| Crystal | Space group | System | lab value | Functional | Remark | Result |
|---|---|---|---|---|---|---|
| GaBN2 | P-6m2, hexagonal | - | - | BEEF-vdW | doubtful: it relaxed to a cell whose proportions differ from the given one's by over 8% | lowest zone-center optical phonon frequency (negative if imaginary) -150.2 cm^-1 |
| La4PTe2Se | P2/m | on the lattice of La4PTe2S | - | r²SCAN | - | compression modulus 72 GPa |
| Mg8S5Se2Te | P3m1, trigonal | - | - | rMS-RPBEl | doubtful: it includes the strain energy of another functional's geometry | ΔH_f -1.29 eV per atom |
| SnMn4Se8 | R-3m, rhombohedral | ferromagnetic configuration | - | rMS-RPBEl | - | magnetic moment per atom 1.08 Bohr magnetons per atom |
| Ag7Cu | R-3m | -1% biaxial strain in the (0001) plane | - | PET-OMat-S (machine-learned potential) | - | average volume per atom 17.0 A^3/atom |
| ZrGa2-type Al2Ti | - | +2.25% (100) biaxial strain, out-of-plane dimension fixed | - | r²SCAN | - | density of electronic states g(E) within roughly 0.2 eV on either side of the Fermi level 0.409 states/eV per atom; total energy per atom referenced to zero strain 13.32 meV per atom; ⟨σ_∥⟩ (tension positive) 5.726 GPa |
| Al3FeZr2 | P63/mmc, hexagonal | - | - | LDA | not the ground state | density of electronic states g(E) within roughly 0.4 eV on either side of the Fermi level 0.967 states/eV per atom |
| Ca3Cu2O5 | Immm | - | - | r²SCAN | - | cell length a 3.221 Å; b lattice parameter 3.809 Å; lattice parameter c 19.85 Å; density 4.463 g cm⁻³; ⟨d_NN⟩ 2.057 Å; shortest O–neighbor distance in the first coordination shell 1.905 Å |
| CaAuGa | Pnma | +1.8% shear strain between [001] and [100] | - | MACE-MPA-0 (machine-learned potential) | - | total energy per atom referenced to zero strain 0.421 meV per atom; shear stress σ_s 0.343 GPa |
| C3BrN | P21/m, monoclinic | - | - | r²SCAN | - | m_e* 1.08 mₑ |
| FeAuClBr3 | P1, triclinic | - | - | HSE | - | maximum local spin moment 3.928 Bohr magnetons |
| CoY | Cmcm, orthorhombic | in the unit cell of YAl | - | HSE | doubtful: it relaxed to a cell whose proportions differ from the given one's by over 8% | density of electronic states g(E) within roughly 0.2 eV on either side of the Fermi level 0.666 states/eV per atom; spin polarisation of the electronic states near the Fermi level -24.43 %; maximum local spin moment 2.081 Bohr magnetons |
| Ti2ZrSe6 | P-31m, trigonal | - | - | LDA | doubtful: it includes the strain energy of another functional's geometry | ΔH_f -1.19 eV per atom |
| Ga3InP3Sb | P3m1, trigonal | - | - | GGA-PBEsol | - | ΔH_f -0.21 eV per atom |
| krypton | P63/mmc, hexagonal | pressurized to 8 GPa | Kr (solid, Fm-3m) at ambient pressure: electron mass = 0.5 m_e (from Wannier series of methyl iodide impurity, impurity absorption spectra) | r2SCAN+rVV10 | - | m_e* 0.34 mₑ |
| SrMnO3 | R-3c | no spin | SrMnO3 (4H hexagonal perovskite, P63/mmc): band gap = 2.5 eV (film, UV-Vis transmission) | LDA | - | calculated band gap 0.00 eV |